AlSc2Y2N5 [Immm] by GGA-PBEsol (remark: without LO-TO splitting) → highest Γ-point phonon frequency 672 cm-1
CuAgF6 [R-3], +2.4% (11-20) biaxial strain, out-of-plane dimension fixed by HSE (remark: doubtful: two programs disagree under PBEsol) → calculated energy band gap 2.33 eV
ReBa2AgO6 [Fm-3m] by LDA (remark: doubtful: it includes the strain energy of another functional's geometry) → heat of formation -2.28 eV/atom
InWTi2 [P4/mmm] by WC → average volume per atom 17.0 A^3/atom
GaBP2 [P-4m2] by PET-OMat-S (machine-learned potential) → K0 110 GPa
Hf4C2SbP [P-6m2] by PET-OMat-S (machine-learned potential) → elastic modulus C44 105.3 GPa, Poisson's ratio (Voigt–Reuss–Hill average) 0.266, longitudinal sound velocity vl (polycrystalline) 4.957 km s⁻¹, aggregate shear-wave velocity VS 2.797 km s⁻¹, Debye temperature derived from elastic moduli 365.1 K
copper gallium diselenide [P42/m] by PET-OMAD-S (machine-learned potential) → elastic modulus C11 9.70 GPa, elastic modulus C12 3.92 GPa, elastic modulus C13 1.92 GPa, elastic modulus C33 43.85 GPa, elastic modulus C44 -4.61 GPa
Sn3NO4F3 [R3] by GGA-PBEsol (remark: without LO-TO splitting) → highest Γ-point phonon frequency 1327 cm-1
NbPtIn [F-43m] by GGA-PBEsol → elastic modulus C44 72.86 GPa, Poisson's ratio (Voigt–Reuss–Hill average) 0.326, longitudinal sound velocity vl (polycrystalline) 4.757 km s⁻¹, aggregate shear-wave velocity VS 2.418 km s⁻¹, Debye temperature derived from elastic moduli 298.3 K
SnCoMnTi [F-43m], (001) in-plane biaxial strain of +3% by r²SCAN → electronic DOS in a window of about ±0.2 eV centered on the Fermi energy 0.127 states/eV per atom, energy difference ΔE with respect to the unstrained lattice 27.57 meV per atom, average in-plane stress (σxx + σyy)/2 (tensile > 0) 10.33 GPa
Co2CaGeP [I4mm] by PBEsol+DMFT → calculated energy band gap 0.00 eV
Ga2SeTe2 [Imm2] by LC-ωPBE → calculated energy band gap 6.56 eV [experiment: Ga2SeTe2 (defect zincblende with ordered vacancy planes, F-43m): band gap 1.22 eV (optical transmission and reflectance)]
Ga3Co2Mn [P4/mmm], (110) in-plane biaxial strain of -2.4% by r2SCAN+rVV10 → calculated energy band gap 0.00 eV
ordered Cs0.5Rb0.5K0.75Na0.25S [Fmm2] by r2SCAN+D3(BJ)-ATM → mean clamped-ion dielectric constant 3.303, directionally averaged long-wavelength refractive index 1.817
ordered Sr0.25Ca0.75O [Pm-3m] by r²SCAN → average volume per atom 14.7 A^3/atom
BeRbK3P2 [R3m] by r²SCAN → average volume per atom 33.2 A^3/atom